{"compound": "Ba3Sr3Se2Te4", "space_group": "C2", "method": "r²SCAN", "hole conductivity effective mass (directional harmonic mean) [m0]": 0.441, "ω_max(Γ) of the simulation cell [cm⁻¹]": 141.2, "alloy formation enthalpy from the Immm parent compounds Sr₃SeTe₂ and Ba₃SeTe₂ [meV/atom]": 13.79}
{"compound": "TiZrGe₂O₈", "space_group": "Immm", "system": "at 2.5 GPa", "method": "PET-OMat-S (machine-learned potential)", "lowest optical-branch frequency at the BZ center (negative for an imaginary mode) [cm⁻¹]": 38.60}
{"compound": "AlGa₅P₄As₂", "space_group": "P3m1", "method": "GFN1-xTB (tight binding)", "stiffness matrix element C44 [GPa]": 30.20, "Poisson's ratio (Voigt–Reuss–Hill average)": 0.279, "Vickers hardness predicted by an empirical model [GPa]": 4.518, "longitudinal wave speed cL in a polycrystal [km/s]": 5.088, "aggregate shear-wave velocity VS [km/s]": 2.819, "Debye characteristic temperature from elastic data [K]": 324.7}
{"compound": "dimanganese boride", "space_group": "I4/mcm", "system": "-1% biaxial strain in the (100) plane", "method": "MACE-MPA-0 (machine-learned potential)", "V/N [Å³ per atom]": 8.7, "measured": "unstrained Mn2B (I4/mcm): volume 9.29 Å³/atom (diffraction)"}
{"compound": "In₇NAs₆", "space_group": "R3m", "method": "GGA-PBEsol", "polycrystalline shear modulus in the Voigt-Reuss-Hill approximation [GPa]": 23.86, "isotropic Young's modulus in the Voigt–Reuss–Hill (VRH) scheme [GPa]": 63.10, "stiffness matrix element C11 [GPa]": 91.87, "stiffness matrix element C12 [GPa]": 45.25, "stiffness matrix element C13 [GPa]": 36.82, "stiffness matrix element C33 [GPa]": 111.8}
{"compound": "AuK₄RbSb₂", "space_group": "R-3m", "method": "GGA-PBEsol", "E_form [eV/atom]": -0.45}
{"compound": "AlCuSTe", "space_group": "I2₁2₁2₁", "method": "optPBE-vdW", "E_form [eV/atom]": -0.61}
{"compound": "PtIrSr₂N₂", "space_group": "Pmmm", "method": "r²SCAN", "DOS within ~0.2 eV of EF [states/eV per atom]": 0.280, "isotropically averaged Drude plasma energy [eV]": 5.167, "direction-averaged resistivity scaling figure of merit (ρ0λ) [10⁻¹⁶ Ω m²]": 15.45}